Computed values

crystal & space group & case & functional & remark & result & experiment \\
\hline
In$_{3}$P$_{2}$Sb (11-20) surface & #156 & 4.3 Å film & DFT-PBEsol & - & ionisation energy 5.18 eV & - \\
B11 TiAg & P4/nmm & - & DFT-PBEsol & - & formation energy -0.08 eV/atom & formation enthalpy -3.199 kJ/mol (powder, direct synthesis calorimetry) \\
GaInSc$_{2}$O$_{6}$ & #146 & - & MACE-MPA-0 (machine-learned potential) & - & cell volume per atom 11.8 Å3/atom & - \\
Ni$_{3}$CoSi$_{8}$ & #221 & neutral vacant Ni site (Va$_{Ni}$), 24-atom cell & SCAN & - & DOS near E$_{F}$ (about ±0.4 eV) 0.242 states/eV per atom & - \\
Ta$_{2}$F & #69 & C on the F site (C$_{F}$), 1 in 12 & DFT-r2SCAN & - & unit-cell edge length a 3.377 Å; lattice constant b 4.368 Å; cell parameter along the c axis 12.96 Å; average distance from the impurity site to the 2 nearest atoms 2.061 Å; change in cell volume per atom -0.131 % & - \\
Ba2IrO4 & I4/mmm & (001) surface, 6.5 Å film & optB88-vdW & - & work function φ 2.07 eV & - \\
Mo$_{4}$S$_{5}$Se$_{3}$ & #156 & Sb on the S site (Sb$_{S}$) (site 5 of 5), 1 in 15 & DFT-PBE & doubtful: the moment doesn't fit the electron count, so bands are partly filled on this k-mesh & calculated largest E$_{g}$ near the Fermi energy 0.322 eV; calculated energy of the lowest unoccupied state relative to the highest occupied state 0.000 eV & - \\
HfTiO4 & P21/m & (010) surface, 7.3 Å film & DFT-PBE & - & E$_{surf}$ 0.49 J/m² & - \\
TaNbC$_{2}$ (110) surface & #123 & 11.1 Å film & revPBE & doubtful: it includes the strain energy of another functional's geometry & E$_{surf}$ 1.29 J/m² & - \\
Tl$_{2}$Pt & #140 & neutral Tl antisite on the Pt site (Tl$_{Pt}$), 24-atom cell, Tl-rich & DFT-r2SCAN & - & E$_{f}$ 1.10 eV & - \\
Hf4GeSiN8 & C2/m & - & DFT-PBEsol & - & theoretical density 9.338 g/cc; average nearest-neighbour interatomic distance 1.993 Å; unit-cell edge length a 10.61 Å; lattice constant b 6.287 Å; cell parameter along the c axis 5.947 Å; angle β between the conventional lattice vectors a and c 123.8 ° & - \\
HfZrN$_{2}$ (110) surface & #123 & 11.3 Å film & DFT-r2SCAN & - & work function φ 2.19 eV & - \\
cupric oxide (101) surface & #131 & 10.1 Å film & DFT-r2SCAN & doubtful: it includes the strain energy of another functional's geometry & E$_{surf}$ 0.79 J/m² & - \\
CdPbTe$_{2}$ (11-20) surface & #166 & 9.0 Å film & DFT-PBE & - & ionisation energy 4.81 eV & - \\
WCu$_{2}$P$_{2}$Cl$_{2}$ & #42 & 2D form, 1 layer & PBE+D3(BJ) & - & hole effective mass m$_{h}$* harmonically averaged over directions 2.727 m₀ & - \\
gallium antimonide (100) surface & #119 & 13.6 Å film & DFT-PBEsol & - & DOS near E$_{F}$ (about ±0.2 eV) 0.439 states/eV per atom & - \\
cubic perovskite BaMoO3 & Pm-3m & neutral O vacancy, 40-atom cell & DFT-PBEsol & - & DOS near E$_{F}$ (about ±0.4 eV) 0.408 states/eV per atom & - \\
Hg3Li & P63/mmc & - & SevenNet-0 (machine-learned potential) & - & cell volume per atom 23.0 Å3/atom & - \\
PtNiFe$_{4}$Co$_{6}$ & #42 & - & DFT-PBE & doubtful: it includes the strain energy of another functional's geometry & excess enthalpy over a mechanical mixture of Pmm2 Co$_{3}$Fe$_{2}$Ni and Pmm2 Co$_{3}$Fe$_{2}$Pt -4.341 meV atom⁻¹ & - \\
cinnabar-type cadmium telluride & #152 & Br on the Te site (Br$_{Te}$), 1 in 12 & rev-vdW-DF2 & - & calculated energy of the lowest unoccupied state relative to the highest occupied state 0.000 eV & - \\
Al$_{2}$Ga$_{2}$InAs$_{5}$ (010) surface & #8 & 4.1 Å film & PBE0@PBE & - & conduction band minimum below the vacuum level 3.04 eV & - \\
Zn$_{3}$V (111) surface & #221 & 8.7 Å film & DFT-PBEsol & - & average nearest-neighbour interatomic distance 2.545 Å; slab thickness d between the centres of the outermost atoms 6.810 Å; min. internuclear distance 2.514 Å & - \\
B2 HfRu & Pm-3m & (110) surface, 6.8 Å film & revPBE & - & DOS near E$_{F}$ (about ±0.2 eV) 0.630 states/eV per atom & - \\
NbHfN$_{2}$ & #187 & - & PET-OMat-S (machine-learned potential) & - & bulk modulus B 288 GPa & - \\
L12 Ir$_{3}$Hf & - & neutral vacant Ir site (Va$_{Ir}$), 32-atom cell, Hf-rich & DFT-PBEsol & - & E$_{f}$ 2.07 eV & - \\
hafnium nitride & #194 & neutral vacant N site (Va$_{N}$), under -3% of biaxial strain in the (0001) plane, 36-atom cell, Hf-rich & DFT-r2SCAN & doubtful: it includes the strain energy of another functional's geometry & E$_{f}$ 0.15 eV & - \\
NbTa$_{3}$C$_{4}$ & #187 & neutral vacant Ta site (Va$_{Ta}$) (site 2 of 2), 32-atom cell & DFT-r2SCAN & doubtful & DOS near E$_{F}$ (about ±0.4 eV) 0.280 states/eV per atom & - \\
monoclinic silver carbonate (001) surface & - & 9.8 Å film & DFT-PBEsol & - & ionisation energy 6.13 eV & - \\
PtNi & #166 & - & DFT (LDA) & - & unit-cell edge length a 2.664 Å; cell parameter along the c axis 12.44 Å; theoretical density 16.54 g/cc; average nearest-neighbour interatomic distance 2.581 Å; min. internuclear distance 2.581 Å & - \\
cristobalite-like boron phosphate & - & Ge on the P site (Ge$_{P}$), 1 in 5 & DFT-PBE & - & calculated largest E$_{g}$ near the Fermi energy 5.944 eV; calculated energy of the lowest unoccupied state relative to the highest occupied state 0.000 eV & - \\
Zn$_{2}$C & #58 & - & AM05 & - & DOS near E$_{F}$ (about ±0.4 eV) 0.099 states/eV per atom & - \\
Pb$_{5}$S$_{4}$Se (11-20) surface & #166 & 4.3 Å film & PET-MAD-S 1.6 (machine-learned potential) & - & E$_{surf}$ 0.22 J/m² & - \\